hybrid DFT (HSE06) predicts that CdSnS3 [Pnma] has a theoretical direct band gap of 0.674 eV.
GW (G0W0 from HSE06) gives ZnAlSiN3 [P21] a theoretical direct band gap of 5.973 eV.
GW (G0W0 from HSE06) predicts that RbKSe [P42/mmc] has a theoretical direct band gap of 3.791 eV.
hybrid DFT (HSE06) gives Mg6BeSe3Te4 [R3m] a theoretical direct band gap of 2.678 eV.
hybrid DFT (HSE06) predicts that Ca2SeTe [P-6m2] has a theoretical direct band gap of 3.244 eV.
hybrid DFT (HSE06) predicts that sodium iodate [R3m] has a theoretical direct band gap of 3.434 eV.
HISS+SOC predicts that PbCdSr2Te4 [P2/m] has a theoretical direct band gap of 1.897 eV.
r²SCAN+D3(BJ)-ATM predicts that Mg3Te2S [Cc] has a theoretical direct band gap of 2.947 eV.
DFT (LDA) gives alpha-Bi2SeO5 [Aem2] (+1.6% uniaxial strain along [001]) a theoretical direct band gap of 2.860 eV.
hybrid DFT (HSE06) predicts that corundum-type diindium trisulfide (-3% biaxial strain in the (11-20) plane, other dimensions held) has a theoretical direct band gap of 2.172 eV, a strain-induced change in total energy of 24.80 meV/atom and an average in-plane stress (σ_xx + σ_yy)/2 (tensile > 0) of -6.400 GPa. In experiments on unstrained In2S3 (β, I41/amd), the smallest direct gap is 2.03 eV (300 K, optical).
TASK predicts that Ga3PO7 [R3m] (on the lattice of Al3PO7) has a theoretical direct band gap of 6.541 eV.
r²SCAN+rVV10 predicts that TiZrS4 [P-3m1] (-2.25% biaxial strain in the (0001) plane) has a theoretical direct band gap of 0.687 eV.
CAM-B3LYP gives Hg5MgS3Se3 [P3m1] a theoretical direct band gap of 2.802 eV.
GW (G0W0 from r²SCAN) gives Mo3WSSe7 [P3m1] a theoretical direct band gap of 1.347 eV.
hybrid DFT (HSE06) predicts that InBr2I [P63/mmc] (on the lattice of GaBr2I) has a theoretical direct band gap of 1.452 eV.
DFT (r2SCAN) gives BiCa2SbO6 [R-3] (at 2 GPa) a theoretical direct band gap of 3.583 eV.
DD-RSH-CAM gives Ba2SrS3 [P-3m1] a theoretical direct band gap of 4.111 eV.
GW (G0W0 from r²SCAN) gives Ag2SrTe2 [P-3m1] a theoretical direct band gap of 1.833 eV.
DFT (PBEsol) gives GaInSc3N5 [R3m] a theoretical direct band gap of 1.687 eV.
hybrid DFT (HSE06) predicts that lithium niobite (LiNbO2) (-1% uniaxial strain along [11-20]) has a theoretical direct band gap of 2.337 eV.
r²SCAN50 predicts that CdGe2SeTe2 [P3m1] (remark: doubtful: the k-mesh, or the interpolation on it, may be too coarse) has a theoretical direct band gap of 2.799 eV.
PBEsol+D3(BJ) predicts that AlGa2N3 [I-4m2] (at 7.5 GPa) has a theoretical direct band gap of 2.729 eV. Experiment gives AlGa2N3 (alloy, P63mc) a band gap of 4.09 eV (film, photoluminescence peak).
RS-DDH predicts that KSrRhH6 [F-43m] (+3% biaxial strain in the (110) plane, other dimensions held) has a theoretical direct band gap of 5.603 eV.
PBE0 gives ZnLiKSe2 [I-4m2] a theoretical direct band gap of 3.564 eV.
PBE0-1/3 predicts that lithium metaniobate [P-1] has a theoretical direct band gap of 6.796 eV. In the lab, LiNbO3 (R3c) shows a smallest direct gap of 4.0 eV (single crystal, 298 K, direct transition).
DFT (PBEsol) predicts that GaTlLi2Te4 [I-4] (+2% uniaxial strain along [001], other dimensions held) has a theoretical direct band gap of 1.028 eV.
BEEF-vdW gives Pb3SnTe4 [Cmmm] a theoretical direct band gap of 0.615 eV.
hybrid DFT (HSE06) gives Na3MoO3F3 [R3] (-4.5% biaxial strain in the (0001) plane) a theoretical direct band gap of 5.838 eV.
TASK predicts that molybdic anhydride-II [P21/m] (+4.5% biaxial strain in the (001) plane, other dimensions held) has a theoretical direct band gap of 3.831 eV. In experiments on MoO3 (orthorhombic alpha-MoO3, Pnma), the smallest direct gap is 3.2 eV (nanostructure, diffuse reflectance spectroscopy).
hybrid DFT (HSE06) predicts that ZnCdMg2O4 [I-42m] (+1.6% biaxial strain in the (001) plane) has a theoretical direct band gap of 2.991 eV.
LDA (VWN) predicts that Ga2CuAuO4 [P-6m2] (at 16 GPa) has a theoretical direct band gap of 1.606 eV.
SCAN+rVV10 predicts that BiRbK2F6 [R3] has a theoretical direct band gap of 5.196 eV.